Experimentally, unstrained SiC (3-layer polytype, F-43m) has a highest zone-centre phonon of 795 cm⁻¹ (Raman). When 4H-silicon carbide [P6_3mc, no. 186] (under biaxial strain of -3% in the (0001) plane) is calculated with DFT (PBEsol) (remark: without LO-TO splitting), the ω_max(Γ) is 940 cm-1.
We ran DFT (PBEsol) on Ba2TiPbO6 [Fm-3m, no. 225] and found that its formation enthalpy is -2.50 eV per atom.
When In2AlSb3 [C222, no. 21] is calculated with DFT-LDA, the average volume per atom is 32.0 Å³/atom.
We ran PBE+D3 on CuPt-ordered In0.5Ga0.5Sb and found that its average volume per atom is 32.9 Å³/atom.
When ordered In0.25Al0.75P [P3m1, no. 156] (under biaxial strain of +1% in the (11-20) plane) is calculated with DFT (PBE), the cell length a is 3.987 angstrom, the unit cell dimension c is 13.17 angstrom, the crystallographic density Dx is 2.952 g/cm^3, the mean nearest-neighbour (NN) spacing is 2.420 angstrom, the shortest P–X distance (X in the first shell) is 2.395 angstrom and the distance from P to its farthest first-shell neighbor is 2.591 angstrom.
When ordered Ga0.5Al0.5N [R3m, no. 160] is calculated with PBE+D3(BJ), the electron effective mass m* is 0.22 m₀.
In the lab, Ga2Te3 (α, F-43m) shows a formation enthalpy of -239 kJ/mol. When gallium(III) telluride [R-3m, no. 166] is calculated with PET-OMat-S (machine-learned potential) (remark: doubtful: it includes the strain energy of another functional's geometry), the formation enthalpy is -0.14 eV per atom.
We ran DFT (PBEsol) on Cu5NiSn2 [Amm2] and found that its average volume per atom is 13.6 Å³/atom.
Experimentally, unstrained NiSi2 (Fm-3m) has a density of 4.83 g/cm³. When nickel disilicide [I4/mcm, no. 140] (under biaxial strain of +2.4% in the (001) plane) is calculated with DFT (PBEsol), the cell length a is 5.640 angstrom, the unit cell dimension c is 4.782 angstrom, the crystallographic density Dx is 5.016 g/cm^3, the mean nearest-neighbour (NN) spacing is 2.428 angstrom, the shortest Ni–X distance (X in the first shell) is 2.391 angstrom and the distance from Ni to its farthest first-shell neighbor is 2.446 angstrom.
We ran DFT (PBE) on CuSi3 [P-6m2, no. 187] (remark: without LO-TO splitting) and found that its ω_max(Γ) is 233 cm-1.
We ran DFT (PBEsol) on GaAlNP [Pmm2, no. 25] and found that its average volume per atom is 15.1 Å³/atom.
When MnPtF6 [R-3] is calculated with DFT (PBE) (remark: not the ground state), the net magnetic moment μ is 0.62 μB per atom.